GaCsBr4 (space group Pnma, No. 62), neutral point defect V_{Cs}, calculated in a cell of 24 atoms by optB88-vdW => calculated largest E_g near the Fermi energy 3.169 eV, calculated energy of the lowest unoccupied state relative to the highest occupied state 0.000 eV
BaTeS3 (space group Pnma, No. 62) by TASK => calculated largest E_g near the Fermi energy 2.725 eV, calculated energy of the lowest unoccupied state relative to the highest occupied state 2.725 eV
beta-MoSi2, point defect Cd_{Si}, 1 in every 18 substituted by HSE06 => calculated largest E_g near the Fermi energy 0.236 eV, calculated energy of the lowest unoccupied state relative to the highest occupied state 0.000 eV
Al2Sr3As4 (space group C2/c, No. 15) by MS-PBEl => calculated largest E_g near the Fermi energy 1.472 eV, calculated energy of the lowest unoccupied state relative to the highest occupied state 1.472 eV
Zn4SSeTe2 (space group R3m, No. 160) by optPBE-vdW => calculated largest E_g near the Fermi energy 0.319 eV, calculated energy of the lowest unoccupied state relative to the highest occupied state 0.319 eV
fischesserite AuAg3Se2 by HSE06 => calculated largest E_g near the Fermi energy 0.850 eV, calculated energy of the lowest unoccupied state relative to the highest occupied state 0.850 eV; vs observed: band gap 0.9 eV (powder, diffuse reflectance)
wolframite-type TaInO4, point defect C_{O} (next to 1 In and 2 Ta), 1 in every 16 substituted by HSE06 => calculated largest E_g near the Fermi energy 2.361 eV, calculated energy of the lowest unoccupied state relative to the highest occupied state 2.361 eV, total magnetic moment per cell 2 μ_B, maximum site-projected spin moment 1.165 μ_B
Al6As5Sb (space group R3, No. 146), neutral point defect V_{As} (site 3 of 3), calculated in a cell of 48 atoms by HSE06 => calculated largest E_g near the Fermi energy 1.500 eV, calculated energy of the lowest unoccupied state relative to the highest occupied state 0.000 eV, total magnetic moment per cell 1 μ_B, maximum site-projected spin moment 0.055 μ_B
CdBeGeO4 (space group I-4, No. 82) by optPBE-vdW => calculated largest E_g near the Fermi energy 2.590 eV, calculated energy of the lowest unoccupied state relative to the highest occupied state 2.590 eV
GaSrSiH (space group P3m1, No. 156) by PBE0 => calculated largest E_g near the Fermi energy 1.628 eV, calculated energy of the lowest unoccupied state relative to the highest occupied state 1.628 eV
stibnite Sb2S3 (space group Pnma), Pd substituting for Sb (3-fold site), 1 in 16 by r2SCAN (remark: doubtful: the moment doesn't fit the electron count, so bands are partly filled on this k-mesh) => calculated largest E_g near the Fermi energy 0.884 eV, calculated energy of the lowest unoccupied state relative to the highest occupied state 0.000 eV; vs observed: undoped Sb2S3 (antimonite, Pnma): band gap 1.7 eV
CuHgSeBr (space group Pmma), In substituting for Hg (site 2 of 2), 1 in 8 by PBEsol => calculated largest E_g near the Fermi energy 0.282 eV, calculated energy of the lowest unoccupied state relative to the highest occupied state 0.000 eV